{"compound": "rhombohedral Ta4 W3", "space_group": "R3m, No. 160", "method": "GGA-PBEsol", "energy of formation [eV/atom]": 0.33}
{"compound": "double perovskite Ca2FeOsO6", "method": "PBE+U", "lattice constant a [Å]": 5.415, "lattice constant b [Å]": 5.583, "lattice constant c [Å]": 9.439, "β of the conventional cell [°]": 125.0, "experiment": "a = 5.393, b = 5.508 Å (on the paper's own axes)"}
{"compound": "HgZnS2", "space_group": "Cm", "method": "PET-OMAD-S (machine-learned potential)", "remark": "without LO-TO splitting", "top optical phonon [cm-1]": 326}
{"compound": "tetragonal As1 In2 P1", "space_group": "P-4m2, No. 115", "system": "under +1.5% shear between [110] and [001]", "method": "GGA-PBEsol", "mean distance to the nearest neighbour [Å]": 2.571, "shortest distance from As to its first shell of neighbours [Å]": 2.614, "longest distance from As to its first shell of neighbours [Å]": 2.623}
{"compound": "tetragonal Se4 Te1 Zn5", "space_group": "I-4m2, No. 119", "system": "under +4.5% shear between [110] and [001]", "method": "AM05", "calculated smallest direct gap [eV]": 1.105}
{"compound": "tetragonal BST50 (BaSrTi2O6)", "space_group": "P4/mmm, No. 123", "system": "ε_biax = -0.5% in the (110) plane", "method": "r²SCAN", "energy relative to the unstrained cell [meV/atom]": 0.897, "mean in-plane stress, positive in tension [GPa]": -1.983}
{"compound": "orthorhombic Pb2 S2 Sn1 Te1", "space_group": "Imm2, No. 44", "method": "PET-OMat-S (machine-learned potential)", "volume [Å³/atom]": 29.3}
{"compound": "orthorhombic Bi1 Na3 O4", "space_group": "Cmmm, No. 65", "system": "ε_biax = -2.4% in the (001) plane", "method": "GGA-PBE", "volume [Å³/atom]": 13.3, "experiment": "unstrained Bi1 Na3 O4 (P2/c): volume 13.08 Å³/atom (diffraction)"}